C10H11F3O2S [P21] | r²SCAN+rVV10 | formation energy -0.4 eV/atom
FeZr10Sb5 [I422] | DFT-r2SCAN | formation energy -0.7 eV/atom
Rh2NbTi5 [I4/mmm] | DFT-r2SCAN | formation energy -0.4 eV/atom
Tl2OsBr6 [I4/mmm] | r²SCAN+rVV10 | formation energy -0.6 eV/atom
C12H36Cl2P4W [I-42m] | r²SCAN+rVV10 | formation energy -0.3 eV/atom
Mn3AlB4 [Pmmm] | DFT-r2SCAN | formation energy -0.4 eV/atom
V2Te3 [R-3c] | DFT-r2SCAN | formation energy -0.6 eV/atom
CoCu2GeSe4 [Pmn2_1] | DFT-r2SCAN | formation energy -0.3 eV/atom
Pd2MgYAs2 [P6_3/mmc] | DFT-r2SCAN | formation energy -0.9 eV/atom
SnCuTi [P6_3/mmc] | DFT-r2SCAN | formation energy -0.2 eV/atom
InRa2O3F [P4/nmm] | DFT-r2SCAN | formation energy -2.7 eV/atom
Ge3Ir2Te3 [R-3] | DFT-r2SCAN | formation energy -0.4 eV/atom
CuRhTi [Pnma] | DFT-r2SCAN | formation energy -0.5 eV/atom
ScMgAl4 [F-43m] | DFT-r2SCAN | formation energy -0.2 eV/atom
Sr5CaZn6 [Cmmm] | DFT-r2SCAN | formation energy -0.2 eV/atom
Y6CP2Te3 [C2/m] | DFT-r2SCAN | formation energy -1.6 eV/atom
CrZn2F6 [P2_1/c] | r²SCAN+U | formation energy -2.6 eV/atom
ZnNi3Ca2Si4 [P-4m2] | DFT-r2SCAN | formation energy -0.6 eV/atom
In5RuSc [P4/mmm] | DFT-r2SCAN | formation energy -0.3 eV/atom
Sr3Co2Ga3 [C2/m] | DFT-r2SCAN | formation energy -0.2 eV/atom
Sm3Si2O8Cl [Pnma] | DFT-r2SCAN | formation energy -3.5 eV/atom
Ga2Sm [P6/mmm] | DFT-r2SCAN | formation energy -0.8 eV/atom [experiment: formation enthalpy -221.1 kJ/mol, or -0.7638 eV/atom (high-temperature direct synthesis calorimetry)]
beta-AlLuB4 | DFT-r2SCAN | formation energy -0.5 eV/atom
C5H5N2NaO4 [P-1] | r²SCAN+rVV10 | formation energy -0.4 eV/atom
TlGeVBr6 [P312] | r²SCAN+U+rVV10 | formation energy -0.8 eV/atom
Li4Sr3P4 [Immm] | DFT-r2SCAN | formation energy -1.1 eV/atom
SnZnF6 [Fm-3m] | DFT-r2SCAN | formation energy -2.7 eV/atom
spinel Rh2MgO4 | DFT-r2SCAN | formation energy -1.5 eV/atom
Cu2Sr2TeSF2 [P4mm] | DFT-r2SCAN | formation energy -2.2 eV/atom
Hg2Fr3Cl7 [I4/mmm] | r²SCAN+rVV10 | formation energy -1.6 eV/atom
CaMgBe2H8 [P-3] | DFT-r2SCAN | formation energy -0.3 eV/atom
EuO2 [C2/m] | DFT-r2SCAN | formation energy -2.7 eV/atom